crystal & space group & measured & functional & remark & result \\
\hline
CuZn & Pnma & CuZn (Pm-3m): volume 12.77 Å³/atom (diffraction) & DFT-r2SCAN & - & cell volume per atom 12.4 Å³ per atom \\
Sr8AsP5 & I-4 & - & r2SCAN+rVV10 & metallic, and in good metals electrons carry most of the heat & K/G 1.87; longitudinal speed of sound 4.40 km/s; vt 2.46 km/s; average elastic wave velocity vm 2.74 km/s; Debye temperature 268 K; glass limit of κ_lat 0.56 W m-1 K-1 \\
Sr3B2N4 & P212121 & - & DFT-r2SCAN & - & mh* (∥ a) 6.2 m_0; m*h,b 7.4 m_0; hole eff. mass (c direction) 18 m_0 \\
SrTeSe2 & Cmc21 & - & r2SCAN+SOC & - & r2SCAN gap with SOC 0.47 eV \\
CaAg2MgF6 & P21/c & - & DFT-r2SCAN & - & elastic constant C11 116 GPa; elastic constant C12 71.4 GPa; elastic constant C13 62.7 GPa; elastic constant C22 116 GPa; elastic constant C23 55.6 GPa; elastic constant C33 124 GPa \\
SiAsS3 & C2/m & - & r2SCAN+rVV10 & - & electron band mass 0.83 m_0 \\
Ba2GeBiAs & P21/m & - & r2SCAN+rVV10 & - & wavelength of the dip in reflectivity 540 nm; reflectance at the dip 33 % \\
Sr2CaAlO & P4/mmm & - & r2SCAN+rVV10 & - & formation energy per atom -1.34 eV/atom \\